Compound, Space group, Case, Method, Computed band-gap energy [eV], expt.
tetragonal CrNb2Zn, "P4/mmm, tetragonal", lattice fixed to that of Nb2MoZn, r2SCAN, 0.00, -
monoclinic In2N4ScY, "P2/m, monoclinic", -, r2SCAN, 2.19, -
tetragonal BMgN2Na, "I-4m2, tetragonal", -, HSEsol, 2.92, -
CaB2Te4, Cccm, -, HSE06, 0.73, -
rhombohedral CaN2Zr, "R-3m, rhombohedral", -, r2SCAN, 0.83, -
orthorhombic Cr2Ni3P3Pd, "Amm2, orthorhombic", -, HSEsol, 0.00, -
monoclinic O7Sr2Ta2, "C2/m, monoclinic", -, PBEsol, 4.50, O7Sr2Ta2 (Cmcm): band gap 4.5 eV
monoclinic BiLuRb2S4, "P2/m, monoclinic", 4 GPa, DSH, 3.26, -
orthorhombic MoN3Sc, "Cmcm, orthorhombic", -, mBEEF, 0.51, -
tetragonal AsNbSi, "P4/nmm, tetragonal", "-3% (110) biaxial strain, out-of-plane dimension fixed", HSE06, 0.00, "unstrained AsNbSi (PbFCl type, P4/nmm): band gap 0 eV (a metal, no gap)"
SrAl2Y, Fm-3m, -, WC, 0.00, -
rhombohedral BaMg2O8P2, "R-3, rhombohedral", -, WC, 5.57, -
Cs2KRbCa4Sb4, I4mm, -, DSH+SOC, 2.53, -
rhombohedral N2SiZn, "R3m, rhombohedral", -, r2SCAN+D4, 1.19, -
cubic MoNbPdTa, "F-43m, cubic", -, PBEsol+SOC, 0.00, -
rhombohedral GeRu4Si3, "R3, rhombohedral", 2 GPa, HSE06, 0.70, -
wurtzite TeZn, -, applied [11-20]–[0001] shear of +3.6%, DSH, 2.48, "TeZn (P63mc): band gap 2.3 eV (nanostructure, micro-photoluminescence of single nanowires at room temperature)"
B19 IrMo, -, +1% (001) biaxial strain, HSEsol+SOC, 0.00, "unstrained IrMo (Pmma): band gap 0 eV (a metal, no gap)"
rhombohedral CdLi4N2, "R-3m, rhombohedral", -, DD-r2SCANH, 1.85, -
BiO2, C2/c, -, HSE06, 2.34, "optical gap 2.0 eV (monoclinic, powder, UV-Vis diffuse reflectance)"
InAl4SbAs4, R3m, -, HSEsol+SOC, 1.14, -
rhombohedral LuRbTe2, "R-3m, rhombohedral", lattice fixed to that of CsLuTe2, HSE12s, 2.12, -
Zr2Cd3, P4/nmm, -, HSE06, 0.00, -
InAl3As4, Pm, on the lattice of InAl3P4, PBE0@PBE, 2.61, -